| compound | space group | system | functional | remark | result | experimental value |
|---|---|---|---|---|---|---|
| In4AsN3 | P-43m, #215 | +1.5% [001] uniaxial strain, lateral dimensions fixed | PBE | - | theoretical energy gap 0.00 eV | - |
| zinc-blende InSb | F-43m, #216 | - | PBEsol | - | V/N 34.5 Å3/atom | volume = 34.12 Å³/atom (diffraction) |
| ordered ZnS0.875Se0.125 | Pm, #6 | [010] axis strained uniaxially by +1.5% | GLLB-SC | - | theoretical minimum direct band gap 3.155 eV | - |
| B1 PbTe | - | +1.5% [111] uniaxial strain, lateral dimensions fixed | CHGNet 0.3.0 (machine-learned potential) | - | strain-induced change in total energy 1.026 meV atom⁻¹; tension-positive uniaxial stress 0.610 GPa | - |
| Cd2PI | R3m | +1.5% biaxial strain in the (0001) plane | PBEsol | - | lattice parameter along the a axis 4.405 angstrom; c 22.40 angstrom; volumetric mass density 5.065 g/cm^3; average nearest-neighbor distance 2.598 angstrom; shortest P–neighbor distance in the first coordination shell 2.437 angstrom; largest P–ligand distance in the first coordination shell 2.546 angstrom | - |
| Nb3WC4 | Pm-3m, #221 | - | MACE-MPA-0 (machine-learned potential) | - | formation energy from the elements -0.36 eV per atom | - |
| delta-TiN | - | +1.5% biaxial strain parallel to (001) | optB86b-vdW | - | theoretical energy gap 0.00 eV | unstrained TiN (rock-salt (B1), Fm-3m): band gap = 0 eV (a metal, no gap) |
| Au4Ag | R-3m | - | RPBE | - | theoretical energy gap 0.00 eV | - |
| cubic SrTiO3 | - | - | TASK | - | theoretical minimum direct band gap 2.981 eV | smallest direct gap = 3.77 eV (cubic perovskite, single crystal, 300 K, spectroscopic ellipsometry) |
| Mg3SSe2 | P3m1 | -1% uniaxial strain along [11-20] | PBE | - | strain-induced change in total energy 0.412 meV atom⁻¹; tension-positive uniaxial stress -0.504 GPa | - |
| HfO2 | P42/nmc | +1% biaxial strain in the (110) plane | WC | - | strain-induced change in total energy 3.102 meV atom⁻¹; direction-averaged in-plane stress σip (positive for tension) 4.526 GPa | - |
| ordered SnS0.5Se1.5 | P-3m1, #164 | +3% biaxial strain parallel to (0001) | MACE-MPA-0+D3(BJ) (machine-learned potential) | - | strain-induced change in total energy 16.23 meV atom⁻¹; direction-averaged in-plane stress σip (positive for tension) 3.281 GPa | - |
| AsTe | Fm-3m, #225 | - | MACE-MPA-0 (machine-learned potential) | - | Hill shear modulus 26.51 GPa; isotropic Young's modulus in the Voigt–Reuss–Hill (VRH) scheme 68.46 GPa; elastic stiffness coefficient c11 142.5 GPa; elastic stiffness coefficient c12 10.73 GPa; elastic stiffness coefficient c44 12.86 GPa; Voigt-Reuss-Hill Poisson ratio ν_VRH 0.291 | - |
| MnCoPdNi | Pmm2, #25 | biaxially strained by +2% in the (010) plane, cell otherwise fixed | PBE | - | DOS within ~0.2 eV of EF 0.779 states/eV per atom; ⟨vF⟩ 2.841 10⁵ m/s; spin polarisation in the vicinity of the Fermi level -62.46 %; largest local magnetic moment (spin contribution) 3.719 μ_B; direction-averaged in-plane stress σip (positive for tension) 5.681 GPa | - |
| InBPAs | P222_1, #17 | - | PBEsol | - | volumetric mass density 5.128 g/cm^3; average nearest-neighbor distance 2.200 angstrom | - |
| Cd2SnGeO6 | R3, #146 | +2.4% biaxial strain parallel to (0001) | MACE-MPA-0 (machine-learned potential) | - | strain-induced change in total energy 13.70 meV atom⁻¹; direction-averaged in-plane stress σip (positive for tension) 7.044 GPa | - |
| ScAlO3 | R3c | +1% biaxial strain in the (0001) plane | PBE | - | lattice parameter along the a axis 5.163 angstrom; c 13.23 angstrom; volumetric mass density 3.913 g/cm^3; average nearest-neighbor distance 1.939 angstrom; shortest Sc–neighbor distance in the first coordination shell 2.090 angstrom; largest Sc–ligand distance in the first coordination shell 2.217 angstrom | unstrained ScAlO3 (perovskite, Pnma): density = 4.28 g/cm³ |
| LiBiO2 | P4mm | +3% biaxial strain in the (100) plane | PBE+D3(BJ) | - | theoretical minimum direct band gap 1.554 eV | - |
| AgNi | P3m1, #156 | - | LDA | doubtful: it includes the strain energy of another functional's geometry | formation energy from the elements 0.23 eV per atom | - |
| Fe4C | Pm-3m, #221 | fixed Fe4N cell | LDA | - | Hill shear modulus 149.7 GPa; isotropic Young's modulus in the Voigt–Reuss–Hill (VRH) scheme 382.1 GPa; elastic stiffness coefficient c11 590.4 GPa; elastic stiffness coefficient c12 132.2 GPa; elastic stiffness coefficient c44 111.8 GPa; largest local magnetic moment (spin contribution) 2.686 μ_B | - |
| InB7N8 | Cmm2, #35 | at a pressure of 2 GPa | rev-vdW-DF2 | - | electron effective mass 0.82 m₀ | - |
| Hg4S2SeTe | R3m, #160 | - | Stillinger-Weber (force field) | - | Hill shear modulus 17.91 GPa; isotropic Young's modulus in the Voigt–Reuss–Hill (VRH) scheme 48.42 GPa; elastic stiffness coefficient c11 77.49 GPa; elastic stiffness coefficient c12 42.11 GPa; elastic stiffness coefficient c13 41.09 GPa; elastic stiffness coefficient c33 88.00 GPa | - |
| Ti3AlC2 | P63/mmc | - | PBEsol | - | formation energy from the elements -0.83 eV per atom | - |
| BiMnO3 | R3c, #161 | - | rev-vdW-DF2 | - | V/N 12.2 Å3/atom | - |
| B3 AlSb | - | +2% biaxial strain parallel to (001) | PBE | without LO-TO splitting | highest Γ-point phonon frequency 296 cm^-1 | unstrained AlSb (F-43m): highest zone-centre phonon = 319 cm⁻¹ (infrared reststrahlen reflectivity) |
| Sr2LaRuO6 | R-3 | - | LDA | - | largest local magnetic moment (spin contribution) 1.724 μ_B | - |
| MgZn7S6Se2 | P3m1, #156 | +1.5% biaxial strain parallel to (0001) | PBEsol | - | V/N 20.8 Å3/atom | - |
| Sr2NCl | R-3m, #166 | -3% biaxial strain parallel to (0001) | PBE | without LO-TO splitting | highest Γ-point phonon frequency 405 cm^-1 | - |
| trigonal kalsilite (KAlSiO4) | - | - | rSCAN | - | electron effective mass 0.50 m₀ | - |
| ordered Sn0.5Si0.5O2 | Pc, #7 | - | PBEsol | - | electron effective mass 0.58 m₀ | - |
| In2Ga3Al3N8 | Cm, #8 | - | PBE | - | lattice parameter along the a axis 21.96 angstrom; b-axis length 3.263 angstrom; c 5.697 angstrom; volumetric mass density 5.314 g/cm^3; average nearest-neighbor distance 1.947 angstrom; lattice angle β of the conventional cell 104.8 deg | - |
| AlCo2 | Fd-3m, #227 | - | PBEsol | - | volumetric mass density 6.862 g/cm^3; average nearest-neighbor distance 2.447 angstrom; lattice parameter along the a axis 6.545 angstrom; ⟨d⟩ from the Al site to its 16 NNs 2.744 angstrom | - |